Simulation summary

We ran optB88-vdW on MoZrN2 (P-6m2) and found that its volume is 12.9 Å³ per atom.

We ran MACE-MPA-0+D3(BJ) (machine-learned potential) on GaAlO3 (R3m) and found that its volume is 9.8 Å³ per atom.

When C15 Co2Y is calculated with DFT-PBEsol, the volume is 14.6 Å³ per atom. Experiment gives it a volume of 15.65 Å³/atom (diffraction).

We ran r2SCAN+SOC on Ti2SnPb3O9 (Cm) and found that its volume is 13.1 Å³ per atom.

When In3P2As (I-4m2) is calculated with PBE+D4, the volume is 26.7 Å³ per atom.

We ran GFN1-xTB (tight binding) on alpha-Si3N4 and found that its volume is 11.4 Å³ per atom. When it is measured, the volume is 10.49 Å³/atom (diffraction).

When beta-Ge3N4 (P6_3/m) (+2% biaxial strain in the (0001) plane) is calculated with DFT-PBE, the volume is 13.1 Å³ per atom.

We ran TPSS on Mg3ZnTe4 (P-43m) (-2% biaxial strain in the (111) plane) and found that its volume is 32.1 Å³ per atom.

We ran PET-MAD-S 1.6 (machine-learned potential) on WHfSi4 (C2/m) and found that its volume is 14.7 Å³ per atom.

When Rb12IClBr10 (C2/m) (at 4.5 GPa) is calculated with DFT-PBEsol, the volume is 28.7 Å³ per atom.

When Pt4SSe3Te4 (P3m1) (-1% uniaxial strain along [0001]) is calculated with PBE+D3(BJ), the volume is 21.2 Å³ per atom.

We ran WC on AuInSn2 (P-3m1) and found that its volume is 26.0 Å³ per atom.

When Ni5Fe3 (Pmm2) (+0.5% biaxial strain in the (001) plane) is calculated with PET-OMat-S (machine-learned potential), the volume is 11.2 Å³ per atom.

We ran DFT-PBE on PdCo (P-6m2) and found that its volume is 13.4 Å³ per atom.

When InScN2 (R-3m) (-1.5% uniaxial strain along [0001]) is calculated with DFT-PBEsol, the volume is 11.7 Å³ per atom.

When NbRhSr4O8 (C2/m) is calculated with MACE-MPA-0 (machine-learned potential), the volume is 14.7 Å³ per atom.